Calculated properties

GGA-PBEsol run on Li7Ag2 [P-31m] finished: volume = 17.1 Å³ per atom
PET-OMAD-S+D3(BJ) (machine-learned potential) run on C7H3IN4 [P21], 4.5 GPa finished: volume = 10.3 Å³ per atom; vs measured: C7H3IN4 (P21) at ambient pressure: volume 13.22 Å³/atom (100 K, diffraction)
HSE run on InMoO4 [P-3m1] finished: volume = 18.7 Å³ per atom
SevenNet-0 (machine-learned potential) run on Pb3Se2Te2Zn [R-3m] finished: volume = 29.3 Å³ per atom
r²SCAN run on As2Au5Sn [Immm] finished: volume = 20.0 Å³ per atom
r²SCAN run on Mg2Cd2S3Se [R3m] finished: volume = 24.9 Å³ per atom
r²SCAN run on Fe6GaGe [P-6m2] finished: volume = 12.2 Å³ per atom
GGA-PBEsol run on FeZn5 [Cmmm] finished: volume = 13.0 Å³ per atom